DFT results

Compound; Space group; Case; Method; Remark; Result; observed
cubic Ga₂Si₂O₇; No. 227; -; OFR2; -; hole effective mass mh* harmonically averaged over directions 1.492 m₀; -
rhombohedral IrV₃Zr₂; No. 166; -; optB88-vdW; -; formation energy per atom -0.45 eV/atom; -
tetragonal WIrO₅; No. 107; -; PET-OMat-S (machine-learned potential); -; volume per atom 18.2 Å^3/atom; -
orthorhombic Ir₄TiHf₃; No. 44; (100) plane strained biaxially by -1%; mBEEF; -; "DOS within ~0.2 eV of EF 0.615 states/eV per atom; strain energy Es 4.708 meV/atom; mean in-plane stress (negative in compression) -4.502 GPa"; -
marcasite-type NiSe₂; No. 58; -; PET-OMat-S (machine-learned potential); -; lowest zone-center optical phonon frequency (negative if imaginary) 84.18 1/cm; -
monoclinic Cu₄Li₃NaS₄; No. 12; -; DFT-HSE06; -; "average distance from Na to its 12 nearest neighbors 2.973 Å; average distance from Li to its 12 nearest neighbors 2.841 Å"; -
tetragonal Al₅CuTa₂; No. 123; at the lattice parameters of Mo₂CuAl₅; DFT-HSE06; -; DOS within ~0.2 eV of EF 0.364 states/eV per atom; -
tetragonal CaBa; No. 123; -; r²SCAN+D4; -; volume per atom 54.0 Å^3/atom; -
monoclinic BiMg₄AsN₆; No. 8; -; PET-OMat-S+D3(BJ) (machine-learned potential); -; B0 119 GPa; -
tetragonal ZrHfGe₂As₂; No. 99; -; DFT-HSE06; -; volume per atom 18.5 Å^3/atom; -
tetragonal FeCoScGe₂; No. 119; (001) plane strained biaxially by -0.75%; r²SCAN+rVV10; -; volume per atom 14.4 Å^3/atom; -
hexagonal Zr₂NS; No. 194; -; rSCAN; doubtful: it includes the strain energy of another functional's geometry; formation energy per atom -1.87 eV/atom; -
trigonal Mg₂CaSb₂; No. 164; (0001) plane strained biaxially by +2%; DFT-PBEsol; -; "lowest zone-center optical phonon frequency (negative if imaginary) 74.70 1/cm; mean κ_lat (T = 300 K) 4.311 W/m-K; 300 K lattice thermal conductivity (LTC) transverse to the c axis 4.393 W/m-K; c-axis lattice thermal conductivity at 300 K 4.146 W/m-K; lattice thermal conductivity (κxx + κyy + κzz)/3 at 300 K with one isotope per element 4.359 W/m-K"; unstrained Mg2CaSb2 (P-3m1): thermal conductivity 4.55 W/(m K) (polycrystal, 295 K, laser flash)
tetragonal AlPt₆Zr; No. 123; -; DFT-r2SCAN; -; electrical resistivity at 300 K 26.4 uOhm cm; -
ZrMoV4; F-43m; -; mBEEF; -; volume per atom 15.1 Å^3/atom; -
orthorhombic Nb₂VTiN₂; No. 44; -; PET-OMAD-S (machine-learned potential); -; formation energy per atom -1.08 eV/atom; -